Computed values

| Crystal | Space group | System | Theory | Remark | Result | experiment |
|---|---|---|---|---|---|---|
| Bi2SnCa | I-42d, No. 122 | - | r²SCAN+rVV10 | - | crystallographic density Dx 6.21 g/cm^3; energy relative to competing phases 255 meV/atom; crystal binding energy relative to isolated atoms 2.90 eV/atom; N(EF) 0.00 per eV per atom | - |
| HfCl2 | P63/mmc | - | r²SCAN+D4 | - | total magnetic moment per atom 0.0 μB per atom | - |
| Ti15ZnMg4N20 | P4/m, No. 83 | - | DFT (r2SCAN) | - | heat of formation -1.7 eV/atom | - |
| AlSc2Si2 | P4/mbm, No. 127 | - | DFT-PBEsol | - | heat of formation -0.8 eV/atom | - |
| Li3Mg3Pd3Si2P | Imm2 | - | DFT (r2SCAN) | - | shear modulus of elasticity 37 GPa; elastic modulus (E) 97 GPa | - |
| CaFe2O4-type Y2SrO4 | - | - | Boltzmann equation in r²SCAN | - | Wigner coherence term as a fraction of the total lattice thermal conductivity at 300 K (r2SCAN, Boltzmann transport) 10.63 %; κL,max/κL,min at 300 K (r2SCAN, BTE) 2.45; worst-direction phonon thermal conductivity kph at 300 K (Boltzmann transport, r2SCAN) 2.93 W m⁻¹ K⁻¹; mean phonon Γ/ω (r2SCAN, 300 K) 2.4 %; orientationally averaged κ_lat at 300 K from r2SCAN 4.41 W m⁻¹ K⁻¹ | thermal conductivity 7.6 W/(m K) (polycrystal, 300 K, 98.8% dense, laser flash) |
| MoO2F | P4/mmm, No. 123 | - | r²SCAN+rVV10, from the Fermi surface | - | mean plasma frequency 4.49 eV | - |
| AlCsO2 | Cmce, No. 64 | - | DFT (r2SCAN) | - | atomic volume 19 Å³/atom | AlCsO2 (Fd-3m): volume 16.60 Å³/atom (diffraction) |
| NiZnO2 | P4/mmm, No. 123 | - | r²SCAN+U | - | theoretical minimum direct energy gap 2.04 eV | - |
| AlGaMn2Si2 | P4mm, No. 99 | - | DFT (r2SCAN) | - | theoretical E_gap 0.8 eV | - |
| Sc8C3P4(01-12) slab | R-3m, No. 166 | - | DFT (r2SCAN) | - | γ_surf 0.9 J/m2 | - |
| NiMgO2 | R-3m, No. 166 | temperature: 300 | Boltzmann equation in the hybrid HSE06 | without scattering by spins | κl,avg (HSE06, T = 300 K) 24.5 W m⁻¹ K⁻¹; κL along the lowest-κ direction at 300 K (HSE06, BTE) 21.52 W m⁻¹ K⁻¹; κL,max/κL,min at 300 K (HSE06, BTE) 1.21 | - |